Computed values

C26H20N2O2S4 (P-1, triclinic) was studied in r²SCAN with spin–orbit coupling, where its r2SCAN gap with the coupling equals 0.85 eV.
Within r²SCAN with spin–orbit coupling, AsCaCsO4 (P2_1/m, monoclinic) is found to have a r2SCAN gap with the coupling of 4.73 eV.
Within r²SCAN with spin–orbit coupling, Zn2P4O12·8H2O (P-1, triclinic) is found to have a r2SCAN gap with the coupling of 5.58 eV.
LaOPZn (P4/nmm, tetragonal) was studied in r²SCAN with spin–orbit coupling, where its r2SCAN gap with the coupling equals 0.88 eV. Measurements on LaOPZn (P4/nmm) find a band gap of 1.5 eV (approximate).
Within r²SCAN with spin–orbit coupling, Na3TlCl6 (C2) is found to have a r2SCAN gap with the coupling of 2.93 eV.
eulytine (Bi4O12Si3) was studied in r²SCAN with spin–orbit coupling, where its r2SCAN gap with the coupling equals 3.96 eV. In the lab, it shows an optical gap of 4.35 eV (single crystal, transmission cut-off wavelength).
Cs2S6Sc2Zr (C2/m, monoclinic) was studied in r²SCAN with spin–orbit coupling, where its r2SCAN gap with the coupling equals 1.85 eV.
Within r²SCAN with spin–orbit coupling, C17H15NO4S (P-1, triclinic) is found to have a r2SCAN gap with the coupling of 2.85 eV.
CsPaO3 (Pm-3m) was studied in r²SCAN with spin–orbit coupling, where its r2SCAN gap with the coupling equals 2.55 eV.
Within r²SCAN with spin–orbit coupling, Na2PH (Cmcm) is found to have a r2SCAN gap with the coupling of 1.90 eV.
Within r²SCAN with spin–orbit coupling, InNa4O8Tl3 (R-3m, rhombohedral) is found to have a r2SCAN gap with the coupling of 1.24 eV.
AuBrSe (Pnma, orthorhombic) was studied in r²SCAN with spin–orbit coupling, where its r2SCAN gap with the coupling equals 0.81 eV.